Calculated properties

Task: estimate the DFT-PBEsol result for YCrF6 in R-3, #148 (remark: doubtful: two programs disagree under PBEsol).
Answer: average volume per atom 16.7 A^3/atom

Task: estimate the WC result for NaAlS2 in P-3m1, #164.
Answer: average volume per atom 18.1 A^3/atom

Q: What does DFT-r2SCAN give for Sn2SiC in P3m1, #156 (-1% [0001] uniaxial strain)?
A: The average volume per atom is 21.3 A^3/atom.

Q: What does HISS give for stannite-type Cu2CoSiS4 (remark: not the ground state)?
A: The average volume per atom is 18.0 A^3/atom.
When Cu2CoSiS4 (I-42m) is measured, the volume is 17.87 Å³/atom (diffraction).

Task: estimate the DFT-HSE06 result for ScPt2Zn3 in P6/mmm, #191.
Answer: average volume per atom 16.3 A^3/atom

Task: estimate the SevenNet-l3i5 (machine-learned potential) result for Pd2Ni in I4/mmm (+3% uniaxial strain along [001]) (remark: doubtful: it relaxed to a cell whose proportions differ from the given one's by over 8%).
Answer: average volume per atom 13.9 A^3/atom

Q: What does PET-OMAD-S (machine-learned potential) give for ordered In0.5Ga0.5As in R3m, #160?
A: The average volume per atom is 25.5 A^3/atom.

Q: What does PET-MAD-S 1.6+D3(BJ) (machine-learned potential) give for ScAl2N3 in P3m1, #156 (P = 4 GPa)?
A: The average volume per atom is 11.4 A^3/atom.